Within DFT-r2SCAN, a 2D form of Hf<sub>3</sub>S<sub>5</sub>Se is found to have an IP of 6.47 eV. Within DFT-PBEsol, a neutral Si monovacancy (site 2 of 2) in Ge<sub>2</sub>Si in P3m1 (24-atom simulation cell) is found to have a net spin magnetization integrated over the cell of 0.081 Bohr magnetons and a largest atomic spin magnetic moment of 0.010 Bohr magnetons. Within DFT-PBEsol, CsAg<sub>3</sub>S<sub>2</sub> in C2/m is found to have a unit-cell parameter a of 15.82 Å, a cell parameter along the b axis of 4.247 Å, a c of 8.972 Å and a conventional unit-cell parameter β of 112.9 °. Experimentally, CsAg3S2 (C2/m) has a = 16.175, b = 4.325, c = 8.98 Å (Guinier powder X-ray diffraction, on the paper's own axes). Within PET-OMat-S (machine-learned potential), a neutral Mo monovacancy (next to 4 Mo and 4 W) in ordered W<sub>0.25</sub>Mo<sub>0.75</sub> in P4/mmm (tungsten-rich, 32 atoms/cell) is found to have a defect formation enthalpy ΔH<sub>f</sub> of 3.14 eV. A Sb dopant on a Te site (site 2 of 4) in WMo<sub>3</sub>Se<sub>4</sub>Te<sub>4</sub> in P3m1 (1 in every 12 substituted) was studied in MACE-MPA-0 (machine-learned potential) (remark: doubtful: it includes the strain energy of another functional's geometry), where its ΔE<sub>sub</sub> equals 0.86 eV. CsKB6H6 in F-43m was studied in DFT-PBEsol, where its conduction-band effective mass equals 0.86 m₀. Within PBE0@PBE, Li<sub>3</sub>Zn<sub>2</sub>SbO<sub>6</sub> in C2/m is found to have a theoretical smallest direct gap of 5.155 eV. Within DFT-PBEsol, the (10-10) surface of ZrS in P63/mmc (5.8 Å film) (remark: doubtful) is found to have an electronic DOS in a window of about ±0.2 eV centered on the Fermi energy of 0.421 states/eV per atom. Within DFT-PBE, the (100) surface of PdNiGeSi in Pmn21 (5.0 Å film) is found to have a surface formation energy of 1.18 J/m2. Within DFT-PBEsol, In2GaAlAs4 in Cm is found to have a formation energy per atom of -0.27 eV atom⁻¹. Mo<sub>4</sub>CoPtNi<sub>2</sub> in P4/mmm was studied in DFT-r2SCAN, where its electronic DOS in a window of about ±0.4 eV centered on the Fermi energy equals 0.731 states/eV per atom, its spin polarization around the Fermi energy equals 19.32 % and its largest atomic spin magnetic moment equals 1.430 Bohr magnetons. Within PBE+rVV10L, substitutional N in carbon in Fmmm (1 in every 48 substituted) (remark: doubtful: it includes the strain energy of another functional's geometry) is found to have a ΔE<sub>sub</sub> of 0.62 eV. Within WC, the (110) surface of Au in Im-3m (6.9 Å film) (remark: doubtful: it includes the strain energy of another functional's geometry) is found to have a surface formation energy of 1.01 J/m2. As measured, Au (fcc, Fm-3m) has a mean surface energy of 1.4 J/m². A neutral N monovacancy (site 1 of 4) in Sc<sub>4</sub>AlInN<sub>6</sub> in Cmmm (24-atom simulation cell) was studied in WC (remark: doubtful), where its net spin magnetization integrated over the cell equals 0.090 Bohr magnetons and its largest atomic spin magnetic moment equals 0.009 Bohr magnetons. YNbO4 in P2/c was studied in MACE-MPA-0 (machine-learned potential), where its formation energy per atom equals -3.27 eV atom⁻¹. an ordered Sn<sub>0.5</sub>Si<sub>0.5</sub>O<sub>2</sub>(110) slab in C222<sub>1</sub> (d<sub>slab</sub> = 5.1 Å) was studied in DFT (LDA), where its theoretical band gap equals 2.63 eV. a 3C-silicon carbide(110) slab in F-43m (4.6 Å thick hydrogen-passivated film) was studied in DFT-PBE, where its slab thickness between the outermost non-H nuclei equals 3.064 Å and its smallest separation between two non-hydrogen atoms equals 1.875 Å. An Al dopant on a Si site (site 1 of 2) in SnGeSi<sub>2</sub>O<sub>8</sub> in Pm (25% Al substitution) was studied in DFT-HSE06 (remark: doubtful), where its net spin magnetization integrated over the cell equals 0.500 Bohr magnetons and its largest atomic spin magnetic moment equals 0.146 Bohr magnetons. Within DFT-PBEsol, a Na<sub>2</sub>MnCl<sub>4</sub>(010) slab in Pbam (d<sub>slab</sub> = 17.6 Å) is found to have a mean nearest-neighbour (NN) spacing of 2.553 Å, a slab thickness d between the centres of the outermost atoms of 16.29 Å and a minimum interatomic distance of 2.409 Å. an ordered Ba<sub>0.2</sub>Sr<sub>0.8</sub>O(010) slab in Immm (d<sub>slab</sub> = 10.4 Å) was studied in DFT-PBEsol, where its theoretical smallest direct gap equals 2.413 eV. Within DFT-PBEsol, a neutral In-on-Ga antisite in InGaAl2O6 in R3 (40-atom cell, from the pure elements) is found to have a defect formation enthalpy ΔH<sub>f</sub> of 1.13 eV. a TiCoSi(100) slab in Pnma (d<sub>slab</sub> = 12.2 Å) was studied in DFT (LDA), where its workfunction equals 5.01 eV. a MnFeNi(110) slab in I4mm (d<sub>slab</sub> = 6.9 Å) was studied in r2SCAN+rVV10, where its theoretical band gap equals 0.00 eV. Within MACE-MPA-0 (machine-learned potential), a Cu dopant on a Zn site in CdZn<sub>2</sub>O<sub>3</sub> in Imm2 (1 in every 10 substituted) is found to have a ΔE<sub>sub</sub> of 2.32 eV.